{"formula": "C6H8FNS2", "sg": "P41", "xc": "rVV10", "theoretical smallest direct gap [eV]": 3.273}
{"formula": "monoclinic InHg2CuS4", "sg": "Cm", "case": "-3.6% biaxial strain parallel to (100)", "xc": "HSE03", "theoretical smallest direct gap [eV]": 0.410}
{"formula": "triclinic Ga2Zn3CdAg2S8", "sg": "P1", "case": "uniaxial strain ε = -3% along [010]", "xc": "GLLB-SC", "theoretical smallest direct gap [eV]": 2.780}
{"formula": "beta-acetonitrile (C2H3N)", "sg": "Cmc21", "case": "at 2 GPa", "xc": "GW (G₀W₀@PBEsol)", "theoretical smallest direct gap [eV]": 10.10}
{"formula": "monoclinic C7H4Cl2O", "sg": "P21", "case": "pressure: 4 GPa", "xc": "HSE06+D3(BJ)", "theoretical smallest direct gap [eV]": 3.553}
{"formula": "monoclinic Ru2GeSi", "sg": "P21", "measured": "RuSi0.5Ge0.5 (alloy, P213): band gap = 0.2 eV (electrical transport)", "xc": "HSE06@PBE", "theoretical smallest direct gap [eV]": 0.429}
{"formula": "trigonal Cd5MgS3Te3", "sg": "P3m1", "xc": "TPSSh", "theoretical smallest direct gap [eV]": 0.881}
{"formula": "trigonal ZnCaTeSO8", "sg": "P3m1", "xc": "DFT (r2SCAN)", "theoretical smallest direct gap [eV]": 3.071}
{"formula": "orthorhombic AlCsS2", "sg": "Immm", "case": "pressure: 8 GPa", "xc": "hybrid DFT (HSE06)", "theoretical smallest direct gap [eV]": 4.508}
{"formula": "monoclinic GaAl3Ag4Te8", "sg": "Cm", "case": "uniaxial strain ε = -1.5% along [001]", "xc": "hybrid DFT (HSE06)", "remark": "doubtful", "theoretical smallest direct gap [eV]": 0.473}
{"formula": "C11H24Cl6Tl2Te2", "sg": "P-1", "xc": "TM", "theoretical smallest direct gap [eV]": 2.700}
{"formula": "monoclinic ZnLi2SiS2Te2", "sg": "C2", "xc": "hybrid DFT (HSE06)", "theoretical smallest direct gap [eV]": 2.726}